First-principles data

## ZnCoFe₄O₈ (F4̄3m)
r2SCAN+U results
net moment: 1.21 μB/atom
expt.: Co0.5Zn0.5Fe2O4 (alloy, Fd-3m): saturation moment per atom 0.8286 μB (nanostructure, 4 K, VSM to 10 T)

## CaV₄O₈ (Cm)
r2SCAN+U results
net moment: 0.00 μB/atom